## CSi₄ (C2/m), (010) surface plane, 3.5 Å film
DFT-PBE results
work function Φ: 4.4 eV

## HfZr₂N₃ (I4/mmm), (110) surface plane, 4.6 Å film
DFT-PBE results
work function Φ: 2.6 eV

## ordered Hf₀.₅Ti₁.₅N (Amm2), (010) surface plane, 3.5 Å film
DFT-PBEsol results
work function Φ: 3.8 eV

## FeSe (P4/nmm), free-standing 2D crystal, 4 layers
DFT (LDA) results
remark: doubtful
work function Φ: 4.6 eV
measured: FeSe (P4/nmm): work function 5.05 eV (on the (001) face, by laser photoemission, on a cleaved crystal)